Simulation summary

When hexagonal ScTi2B6 in P6/mmm is calculated with r2SCAN-L, the volume per atom is 9 Å³/atom.

When hexagonal TiNbAlC in P63mc is calculated with SCAN+rVV10, the volume per atom is 14 Å³/atom.

We ran GGA-PBEsol on tetragonal Cd2Zn3S4Se in I-4m2 and found that its volume per atom is 22 Å³/atom.

We ran r²SCAN on tetragonal Sr2ZnAl7 in P-4m2 and found that its volume per atom is 22 Å³/atom.

We ran r2SCAN+SOC on hexagonal AuAg4In3 in P-6m2 and found that its volume per atom is 20 Å³/atom.

When YSF (P63/mmc) is measured, the volume is 19.88 Å³/atom (diffraction). When orthorhombic YSF in Pnma is calculated with PET-OMat-S+D3(BJ) (machine-learned potential), the volume per atom is 19 Å³/atom.

When rhombohedral As4Se3 in R-3m (+0.75% [1-100] uniaxial strain) is calculated with r2SCAN+D3(BJ), the volume per atom is 23 Å³/atom.

When monoclinic NbMoS4 in Pm is calculated with HSE06+D3(BJ), the volume per atom is 17 Å³/atom.

We ran LDA+U on tetragonal MgNdPtGe2 in I-4m2 and found that its volume per atom is 19 Å³/atom.

When Hg4Se3Te in R3m (+1.2% biaxial strain in the (11-20) plane) is calculated with HSE, the volume per atom is 31 Å³/atom.

When trigonal TiHf3S5Se3 in P3m1 is calculated with optPBE-vdW, the volume per atom is 24 Å³/atom.

We ran HSE on cubic LiZrCu4 in F-43m and found that its volume per atom is 14 Å³/atom.

We ran AM05 on trigonal NbWSi2C4 in P3m1 and found that its volume per atom is 12 Å³/atom.

We ran r²SCAN on rhombohedral CdIn2SnO6 in R3 (-1.5% [1-100] uniaxial strain) and found that its volume per atom is 13 Å³/atom.

We ran r²SCAN on tetragonal NiAl2 in I4/mcm and found that its volume per atom is 14 Å³/atom.

We ran r²SCAN on V3Ru in Immm and found that its volume per atom is 13 Å³/atom.

When tetragonal Cd2STe in P-4m2 (+2.4% [100] uniaxial strain) is calculated with PET-MAD-S 1.6 (machine-learned potential), the volume per atom is 30 Å³/atom.

We ran MACE-MPA-0+D3(BJ) (machine-learned potential) on CaZn2WO6 in R3 and found that its volume per atom is 12 Å³/atom.

Experiment gives SnSe (Fm-3m) a volume of 27.27 Å³/atom (diffraction). When SnSe in P63mc is calculated with optPBE-vdW, the volume per atom is 31 Å³/atom.

When trigonal RbScHgBr6 in P312 is calculated with GGA-PBEsol, the volume per atom is 36 Å³/atom.

When tetragonal FeCoNi2 in P4/mmm (+1% (001) biaxial strain) is calculated with HSE, the volume per atom is 11 Å³/atom.

We ran r²SCAN on trigonal YScZn2Ga2 in P-3m1 and found that its volume per atom is 19 Å³/atom.

We ran r²SCAN on tetragonal GaAl2BN4 in I-42m and found that its volume per atom is 9 Å³/atom.

When triclinic Si2Sb2TeSe5 in P1 is calculated with r2SCAN+D3(BJ), the volume per atom is 27 Å³/atom.